Simulation summary

crystal & symmetry & case & method & remark & volume per atom [Å³/atom] & observed \\
\hline
Pb$_3$CdSe$_4$ & I4/mmm, tetragonal & - & GFN1-xTB (tight binding) & - & 26 & - \\
YIn2Hf3C5N & P1 & - & PBEsol & - & 13 & - \\
TiO2(B) & C2/m & -0.5% uniaxial strain along [100] & rigid-ion Morse (force field) & doubtful: it relaxed to a cell whose proportions differ from the given one's by over 8% & 12 & unstrained TiO2 (P42/mnm): volume = 10.39 Å³/atom (diffraction) \\
Sc$_4$WMn$_5$ & P4/mmm, tetragonal & - & r2SCAN & doubtful & 18 & - \\